Simulation summary

HISS gives CaTe (calcium monotelluride) (space group #194) (optimized at 1.5 GPa, initially NiAs-type) a computed Eg of 2.73 eV. In experiments on CaTe (Fm-3m) at ambient pressure, the optical gap is 4.1 eV.